DFT results

HSE06 gives In₂ScYN₄ (space group Cmmm) a frequency of the lowest Γ-point optical mode (negative values denote imaginary frequencies) of 114.7 cm⁻¹.
HSE06 predicts that MgCaBa (space group I4mm) (+1% (110) biaxial strain) has a frequency of the lowest Γ-point optical mode (negative values denote imaginary frequencies) of 83.51 cm⁻¹.
PBEsol gives ZrPd2O6 (space group P-31m) (-0.5% uniaxial strain along [1-100]) a frequency of the lowest Γ-point optical mode (negative values denote imaginary frequencies) of 194.7 cm⁻¹.
PBEsol predicts that wurtzite BP (space group P6₃mc) (+2.25% (112̄0) biaxial strain) has a frequency of the lowest Γ-point optical mode (negative values denote imaginary frequencies) of 213.6 cm⁻¹.
PBEsol predicts that SrZrSi2O7 (space group C2) (+2% biaxial strain in the (001) plane, other dimensions held) has a frequency of the lowest Γ-point optical mode (negative values denote imaginary frequencies) of 42.96 cm⁻¹, an average ε∞ of 3.429 and a long-wavelength index of refraction (isotropic average) of 1.852.
vdW-DF2 predicts that B19 IrW (space group Pmma) has a frequency of the lowest Γ-point optical mode (negative values denote imaginary frequencies) of 79.19 cm⁻¹.
PET-OMAD-S (machine-learned potential) predicts that YLu3Zr2P6 (space group Amm2) (+0.75% biaxial strain in the (010) plane) has a frequency of the lowest Γ-point optical mode (negative values denote imaginary frequencies) of 51.81 cm⁻¹.
SOGGA predicts that AlB2-type HfB2 (space group P6/mmm) (+2% uniaxial strain along [1-100]) has a frequency of the lowest Γ-point optical mode (negative values denote imaginary frequencies) of 446.3 cm⁻¹.
PBEsol predicts that PbNiFe₂ (space group F4̄3m) has a frequency of the lowest Γ-point optical mode (negative values denote imaginary frequencies) of 157.9 cm⁻¹.
SevenNet-0 (machine-learned potential) predicts that Bi₂S₃ (space group R3̄c) (uniaxial strain ∥ [0001]: -0.8%) has a frequency of the lowest Γ-point optical mode (negative values denote imaginary frequencies) of 19.54 cm⁻¹.
SevenNet-l3i5 (machine-learned potential) predicts that LuSbO₄ (space group C2/m) has a frequency of the lowest Γ-point optical mode (negative values denote imaginary frequencies) of 78.82 cm⁻¹.
PET-OMAD-S (machine-learned potential) gives SnMgTe₂ (space group R3̄m) (at 2 GPa) a frequency of the lowest Γ-point optical mode (negative values denote imaginary frequencies) of 52.34 cm⁻¹.
PBEsol gives MoN (space group P63/mmc) (-0.5% uniaxial strain along [0001]) a frequency of the lowest Γ-point optical mode (negative values denote imaginary frequencies) of 117.4 cm⁻¹.
When Ti (P63/mmc) is measured, the resistivity is 48 μΩ cm (single crystal, along c, 273 K) and the electron–phonon coupling constant is 0.38 (empirical, from tunnelling, Tc and specific heat). When Ti (hexagonal, P63/mmc) is measured, the resistivity is 45.4 μΩ cm (single crystal, in the basal plane, 298 K). r2SCAN predicts that Ti (space group P6/mmm) has a frequency of the lowest Γ-point optical mode (negative values denote imaginary frequencies) of 153.8 cm⁻¹, a basal-plane resistivity due to electron-phonon scattering at 300 K of 57.78 uOhm cm, a phonon-limited resistivity along the c axis at 300 K of 54.84 uOhm cm, a λep of 0.368 and a conduction-electron mean free path at 300 K of 3.704 nm.
r2SCAN predicts that Sc₄Ba₃O₉ (space group R3̄m) has a frequency of the lowest Γ-point optical mode (negative values denote imaginary frequencies) of -58.81 cm⁻¹, an average ε∞ of 4.330, a long-wavelength index of refraction (isotropic average) of 2.081 and an optical anisotropy Δn (ne − no) of 0.060.
PET-OMAD-S (machine-learned potential) gives SrP₄ (space group P2₁/c) a frequency of the lowest Γ-point optical mode (negative values denote imaginary frequencies) of 39.96 cm⁻¹.
PET-OMat-S (machine-learned potential) gives Cu₃WTi₄ (space group P4/mmm) a frequency of the lowest Γ-point optical mode (negative values denote imaginary frequencies) of 72.41 cm⁻¹.
HISS predicts that Al₃TaW₂ (space group Cmmm) has a frequency of the lowest Γ-point optical mode (negative values denote imaginary frequencies) of 91.79 cm⁻¹.
vdW-DF-cx predicts that PdScP (space group F4̄3m) has a frequency of the lowest Γ-point optical mode (negative values denote imaginary frequencies) of 228.1 cm⁻¹.
PET-OMat-S (machine-learned potential) predicts that Zn₆S₂Se₃Te (space group P3m1) has a frequency of the lowest Γ-point optical mode (negative values denote imaginary frequencies) of 28.42 cm⁻¹, a lattice thermal conductivity (κxx + κyy + κzz)/3 at 300 K of 7.431 W/(m·K), a lattice thermal conductivity perpendicular to the c axis at 300 K of 7.966 W/(m·K), a κL,c(300 K) of 6.362 W/(m·K) and an average κL at 300 K (isotopically pure) of 7.683 W/(m·K).
PBEsol predicts that Li₂CsF₃ (space group Immm) (lattice parameters set to RbLi₂F₃ values) has a frequency of the lowest Γ-point optical mode (negative values denote imaginary frequencies) of 120.9 cm⁻¹, an average ε∞ of 2.526 and a long-wavelength index of refraction (isotropic average) of 1.589.
r2SCAN predicts that CaIn2SnO6 (space group R3) (at 6 GPa) has a frequency of the lowest Γ-point optical mode (negative values denote imaginary frequencies) of 140.2 cm⁻¹.
r2SCAN+D3(BJ) predicts that Zr2SnAsTe2 (space group P-4m2) has a frequency of the lowest Γ-point optical mode (negative values denote imaginary frequencies) of 78.64 cm⁻¹.
r2SCAN gives antifluorite Mg₂C (+3% (001) biaxial strain) a frequency of the lowest Γ-point optical mode (negative values denote imaginary frequencies) of 341.8 cm⁻¹, an average ε∞ of 8.265 and a long-wavelength index of refraction (isotropic average) of 2.875.